lead(II) metavanadate (PbV₂O₆) (space group P3̄1m) was studied in rMS-RPBEl (remark: doubtful), where its electron effective mass equals 1.86 m0. Ir8Ni (space group I4/mmm) (-1.5% uniaxial strain along [100]) was studied in DFT-LDA, where its DOS within ~0.2 eV of E_F equals 1.073 states/eV per atom. Within DFT (PBEsol), Ga₄Ni₂CoCa (space group R3̄m) (-1.5% isotropic strain within the (101̄0) plane) (remark: doubtful: the average over energy may be far from the value at the Fermi level itself, and can even change the other way) is found to have a DOS within ~0.2 eV of E_F of 0.543 states/eV per atom. Within PET-MAD-S 1.6 (machine-learned potential), PtTa₈ (space group I4/mmm) is found to have a C44 of 64.73 GPa, an isotropic Poisson ratio (VRH) of 0.344, a longitudinal sound speed in the polycrystalline material of 3.617 km s⁻¹, a polycrystalline transverse sound velocity of 1.764 km s⁻¹ and an elastic-constant Debye temperature T_D of 226.9 K. Within r2SCAN meta-GGA, U₂N₂Te (space group I4/mmm) (shear strain of +3.6% between the [100] and [001] directions) is found to have a DOS within ~0.2 eV of E_F of 0.510 states/eV per atom, a spin polarisation of the electronic states near the Fermi level of 100 % and a largest single-site spin moment (m_max) of 1.972 μB. Within DFT (PBEsol), W₅Te₈ (space group C2/m) ([001] axis strained uniaxially by -0.75%) is found to have a V/N of 23.1 Å3/atom. Within HSE12, Co₄V₃TaGe₄ (space group P1̄) is found to have a DOS within ~0.4 eV of E_F of 0.235 states/eV per atom. VPt7 (space group Fm-3m) was studied in PET-OMat-S (machine-learned potential), where its longitudinal sound speed in the polycrystalline material equals 4.117 km s⁻¹, its polycrystalline transverse sound velocity equals 1.867 km s⁻¹ and its elastic-constant Debye temperature T_D equals 252.2 K. Within r2SCAN meta-GGA, OsCuC5N6O (space group I4mm) is found to have an E_form of 0.23 eV/atom. RuIr₅Ta₂Ge₄ (space group I4/mmm) (+2.4% isotropic strain within the (001) plane) was studied in r2SCAN meta-GGA, where its DOS within ~0.4 eV of E_F equals 0.583 states/eV per atom and its mean in-plane normal stress in the tension-positive convention equals 8.500 GPa. Pt₂Ge₃Se₅ (space group R3̄m) (P = 12 GPa) was studied in r²SCAN+rVV10 (remark: doubtful), where its DOS within ~0.2 eV of E_F equals 0.367 states/eV per atom. NaSrFe2F7 (space group Imma) was studied in PBE+U, where its net magnetization equals 0.00 μB per atom. La2CoIn8 (space group P4/mmm) was studied in SevenNet-l3i5 (machine-learned potential), where its C44 equals 16.31 GPa, its isotropic Poisson ratio (VRH) equals 0.355, its longitudinal sound speed in the polycrystalline material equals 3.275 km s⁻¹, its polycrystalline transverse sound velocity equals 1.552 km s⁻¹ and its elastic-constant Debye temperature T_D equals 177.1 K. Within DFT (PBEsol), GaPtZr (space group P6̄2m) is found to have a DOS within ~0.2 eV of E_F of 0.247 states/eV per atom. Within SevenNet-0 (machine-learned potential), AuRh₂Ge (space group Fm3̄m) (in the Rh₂CuGe lattice) is found to have a longitudinal sound speed in the polycrystalline material of 5.291 km s⁻¹, a polycrystalline transverse sound velocity of 1.521 km s⁻¹ and an elastic-constant Debye temperature T_D of 216.5 K. Within HSE12, C18Br2F10N2S2 (space group P21/c) (at 4 GPa) is found to have a theoretical E_g of 3.04 eV. Within HSE06 hybrid DFT, MnBa₂O₄ (space group I4/mmm) is found to have a net magnetization of 0.00 μB per atom. bixbyite nickelic oxide was studied in DFT-LDA (remark: doubtful), where its V/N equals 8.8 Å3/atom. Within r2SCAN meta-GGA, Al₂InNAs₂ (space group P3m1) is found to have an E_form of -0.32 eV/atom. Within HSE06 hybrid DFT, lanthanum sulfofluoride (LaSF) (space group P4/nmm) is found to have a theoretical E_g of 2.32 eV. When it is measured, the band gap is 2.71 eV (powder, diffuse reflectance). Al₂Ga₃In₂As₇ (space group R3m) was studied in DFT (PBEsol) (remark: doubtful: the gap is so narrow that the bands may be crossed or inverted), where its theoretical minimum direct energy gap equals 0.047 eV. Within CHGNet 0.3.0 (machine-learned potential), MoCa₂O₅ (space group C2) is found to have a V/N of 15.6 Å3/atom. Sc2Al3BN6 (space group R3) (+2% biaxial strain in the (0001) plane) was studied in DFT (PBEsol), where its V/N equals 10.8 Å3/atom. Within HSE06 hybrid DFT, Fe₆O (space group P3̄1m) is found to have a DOS within ~0.2 eV of E_F of 0.337 states/eV per atom, a spin polarisation of the electronic states near the Fermi level of -42.87 % and a largest single-site spin moment (m_max) of 3.166 μB.